{"formula": "GaBAs2", "sg": "P-4m2", "case": "at 12 GPa", "xc": "DFT (PBEsol)", "volume [Å^3/atom]": 16}
{"formula": "greenockite (cadmium(II) sulfide)", "case": "-1% [0001] uniaxial strain", "xc": "DFT-LDA", "volume [Å^3/atom]": 24, "expt.": "unstrained CdS (P63mc): volume = 25.12 Å³/atom (diffraction)"}
{"formula": "gurimite (barium orthovanadate)", "case": "under 8 GPa", "xc": "DFT-LDA", "volume [Å^3/atom]": 14, "expt.": "Ba3V2O8 (R-3m) at ambient pressure: volume = 15.88 Å³/atom (diffraction)"}
{"formula": "zinc hexafluorostannate (ZnSnF6)", "sg": "R-3", "xc": "PET-OMat-S (machine-learned potential)", "volume [Å^3/atom]": 15, "expt.": "volume = 13.55 Å³/atom (diffraction)"}
{"formula": "Hf3Te", "sg": "Pm-3m", "xc": "DFT-LDA", "E_form [eV/atom]": -0.2}
{"formula": "Ca6Te2Se3", "sg": "C2/m", "xc": "DFT-LDA", "computed Eg [eV]": 0.2}
{"formula": "anatase hafnium dioxide", "xc": "PET-OMAD-S+D3(BJ) (machine-learned potential)", "volume [Å^3/atom]": 14, "expt.": "HfO2 (P21/c): volume = 11.53 Å³/atom (diffraction)"}
{"formula": "9R copper", "xc": "r2SCAN meta-GGA", "N(E) within ~0.2 eV of EF [states/eV per atom]": 0.294, "⟨vF⟩ [10⁵ m/s]": 10.56, "free-carrier plasma energy averaged over all directions [eV]": 8.896, "ωp (basal plane) [eV]": 8.882, "intraband plasma energy for polarisation parallel to the c axis [eV]": 8.924, "orientationally averaged ρλ figure of merit [10⁻¹⁶ Ω m²]": 6.836, "expt.": "Cu (Fm-3m): plasma energy = 8.76 eV (Drude fit to optical data), plasma energy = 8.7 eV (Drude fit with constant interband permittivity)"}
{"formula": "CMgYZr2", "sg": "P4/mmm", "xc": "SCAN", "E_form [eV/atom]": -0.4}
{"formula": "KMg2RbSb2", "sg": "P4mm", "xc": "PET-OMat-S (machine-learned potential)", "lowest optical-branch frequency at the BZ center (negative for an imaginary mode) [cm-1]": 65.06}
{"formula": "Ca2CuPd", "sg": "Fm-3m", "xc": "r2SCAN meta-GGA", "electron-phonon interaction constant lambda": 0.361, "electronic MFP λe (T = 300 K) [nm]": 10.69}
{"formula": "CaCoO6Pt", "sg": "P312", "xc": "PET-OMat-S (machine-learned potential)", "volume [Å^3/atom]": 12}
{"formula": "NaBaLaI6", "sg": "P3", "xc": "r2SCAN meta-GGA", "remark": "doubtful", "hole effective mass mh* harmonically averaged over directions [m₀]": 1.605}
{"formula": "molybdenum trisulphide (MoS3)", "sg": "Imma", "xc": "HSE06 hybrid DFT", "lowest optical-branch frequency at the BZ center (negative for an imaginary mode) [cm-1]": -290.5}
{"formula": "GaNiY2", "sg": "P4/mmm", "xc": "rMS-RPBEl", "N(E) within ~0.2 eV of EF [states/eV per atom]": 0.576}
{"formula": "hexagonal cadmium(II) selenide", "case": "+1% equibiaxial strain in (10-10)", "xc": "r2SCAN meta-GGA", "strain energy [meV/atom]": 1.245, "average in-plane stress (tensile positive) [GPa]": 0.690}